First-principles data

| Formula | Space group | Method | Result | experiment |
|---|---|---|---|---|
| Cs2Sn(PO4)2 | P-3 | r²SCAN | energy above hull (E_hull) 0.0 meV atom⁻¹; E_coh per atom 4.96 eV per atom; density 4.20 g/cc; ΔHf (incl. SOC) -2.337 eV per atom | - |
| La-Cu-Al compound LaCu6Al5 | Fddd | r²SCAN | ρλ along the worst axis 29.1 ×10⁻¹⁶ Ω m² | - |
| CaFe3Ti4O12 (calcium iron titanium oxide) | Im-3 | r2SCAN+U | average electron effective mass 1.10 m_e | - |
| Ag4MnTe4 | I-42m | r2SCAN+rVV10 | modulus of rigidity 7.6 GPa; Young's modulus (Y) 21.5 GPa; Poisson's ratio 0.42; density 6.49 g/cc; bulk modulus (K) 44.7 GPa; universal elastic anisotropy index 0.66 | - |
| Ca-Au-Bi compound Ca3Au8Bi | R3m | r²SCAN | ρλ along the worst axis 41.9 ×10⁻¹⁶ Ω m² | - |
| Nb-Mo-Co compound Nb5Mo4Co | P4/mmm | r²SCAN | mean Bader atomic volume of niobium 15.0 Å^3; mean Bader atomic volume of molybdenum 18.2 Å^3; mean Bader atomic volume of cobalt 15.4 Å^3 | - |
| LiTlZn2O4 (lithium thallium zinc oxide) | I-42m | r²SCAN | formation enthalpy -1.43 eV per atom | - |
| Cs2BaPb2S4 (cesium barium lead sulfide) | C2/m | r2SCAN+rVV10 | formation enthalpy -1.29 eV per atom | - |
| Ca3Al2O6 (calcium aluminum oxide) | I4/mmm | r²SCAN | conduction-band density-of-states effective mass 0.80 m_e; effective density of states in the conduction band at room temperature 1.8e+19 cm^-3; energy separation to the next conduction band 1.03 eV; hole effective mass mh* 1.1 m_e; hole DOS effective mass 2.2 m_e; Nv at room temperature 8e+19 cm^-3 | - |
| Mg-Ni-Bi compound Mg6NiBi2 | P-62m | r²SCAN | 11 component of the elastic stiffness tensor in Voigt notation 82.5 GPa; 12 component of the elastic stiffness tensor in Voigt notation 33.3 GPa; 13 component of the elastic stiffness tensor in Voigt notation 25.0 GPa; 33 component of the elastic stiffness tensor in Voigt notation 86.8 GPa; 44 component of the elastic stiffness tensor in Voigt notation 19.2 GPa | - |
| LaPtTe (lanthanum platinum telluride) | C2/m | r2SCAN+rVV10 | density of states at the Fermi energy 0.037 per eV per atom | - |
| Mg-Ga-Al compound Mg2GaAl9 | P4/mmm | r²SCAN | density of states at the Fermi energy 0.36 per eV per atom | - |
| L10 PdCd | - | r²SCAN | volume per atom 16.9 Å³ per atom | volume 16.64 Å³/atom (diffraction) |
| Sr-Mg-Zn compound SrMg3Zn | P2_1/m | r²SCAN | CIELAB lightness L* 89; CIELAB a* (+ red, − green) 0.00; CIELAB b* (+ yellow, − blue) 1; chroma C* 1 | - |
| AcCoF6 (actinium cobalt fluoride) | C2/m | r2SCAN+U | energy above hull (E_hull) 15 meV atom⁻¹; density 6.43 g/cc; ΔHf (incl. SOC) -3.343 eV per atom | - |
| LuCmTe3 | Cmcm | r2SCAN+rVV10 | volume per atom 31.4 Å³ per atom | - |
| CsIrP | P4/nmm | r2SCAN+rVV10 | real permittivity ε′ at 633 nm 4.3; ε″(633 nm) 4.9 | - |
| CsTlGa2Br8 (cesium thallium gallium bromide) | R-3 | r2SCAN+rVV10 | hole effective mass in the ab plane 1.8 m_e; hole eff. mass (c direction) 7.5 m_e | - |
| Sr2CePtO6 (strontium cerium platinum oxide) | P2_1/c | r²SCAN | conduction-band density-of-states effective mass 46 m_e; effective density of states in the conduction band at room temperature 7.7e+21 cm^-3; energy separation to the next conduction band 0.00 eV; hole effective mass mh* 2.6 m_e; hole DOS effective mass 5.7 m_e; Nv at room temperature 3.4e+20 cm^-3 | - |
| AgMg5S6 (silver magnesium sulfide) | C2/m | r²SCAN | mean Bader atomic volume of silver 16.6 Å^3; mean Bader atomic volume of magnesium 5.7 Å^3; mean Bader atomic volume of sulfur 28.3 Å^3 | - |
| Cs3Np3ZrSe8 (cesium neptunium zirconium selenide) | R-3m | HSE06 | theoretical energy gap 1.26 eV | - |
| Mg6Cu16Si7 (magnesium copper silicide) | Fm-3m | r²SCAN | formation enthalpy -0.19 eV per atom | - |
| Zr5Si (zirconium silicide) | Cmmm | r²SCAN | plasma frequency ωp 3.70 eV; Fermi velocity vF (rms) 2.76 ×10⁵ m/s; bulk resistivity × electron mean free path 11.5 ×10⁻¹⁶ Ω m²; lowest free-carrier plasma energy 2.22 eV; highest plasma frequency ωp in any direction 4.36 eV; ρλ along the most favorable axis 8.78 ×10⁻¹⁶ Ω m² | - |
| TaVO5 (tantalum vanadium oxide) | Pnma | r²SCAN | splitting of the top two valence bands 0.00 eV | - |
| RbKAs3 (rubidium potassium arsenide) | Fmmm | r2SCAN+rVV10 | magnitude of e²qQ/h at the K site 1.57 MHz; highest zero-field quadrupole resonance frequency of the K nuclei 0.787 MHz | - |
| RbLiSO3·2H2O | Cm | r²SCAN | formation enthalpy -1.47 eV per atom | - |
| CoGa2O4 (cobalt gallium oxide) | Imma | r2SCAN+U shifted to the HSE06 gap | index of refraction for a-polarized light (589 nm) 1.98; real part of the refractive index for E ∥ b at 589 nm 2.00; refractive index along the c axis at 589 nm 1.98 | CoGa2O4 (spinel, Fd-3m): refractive index 1.999 (single crystal, at 600 nm, ellipsometry), refractive index 2.212 (single crystal, at 300 nm, ellipsometry) |
| K3La3SnS8 (potassium lanthanum tin sulfide) | R-3m | r2SCAN+rVV10 | closest Sn–S contact distance 2.62 angstrom; closest La–S contact distance 2.86 angstrom; closest K–S contact distance 3.20 angstrom | - |
| Cs2Rb2OCl2 | I4/mmm | r2SCAN+rVV10 shifted to the HSE06 gap | ordinary refractive index at 589 nm 1.63; refractive index along the c axis at 589 nm 1.75 | - |
| LiCaGe2 | Pnma | r²SCAN | reflectance (λ = 450 nm) 42 %; reflectance (λ = 550 nm) 37 %; reflectance (λ = 633 nm) 33 %; reflectance (λ = 650 nm) 33 % | - |
| Nd3TiSb5 (neodymium titanium antimonide) | P6_3/mcm | r2SCAN+rVV10 | reflectance (λ = 450 nm) 49 %; reflectance (λ = 550 nm) 50 %; reflectance (λ = 633 nm) 54 %; reflectance (λ = 650 nm) 53 % | - |
| Sr2GaMoO6 | P21/c | r2SCAN+U shifted to the HSE06 gap | long-wavelength index of refraction 2.24; clamped-ion dielectric permittivity ε(∞) 5.00; n at 589 nm 1.92; optical anisotropy Δn in the long-wavelength limit 0.011; birefringence (λ = 589 nm) 0.238; energy at which direct absorption first reaches 1 per micrometre 1.85 eV | - |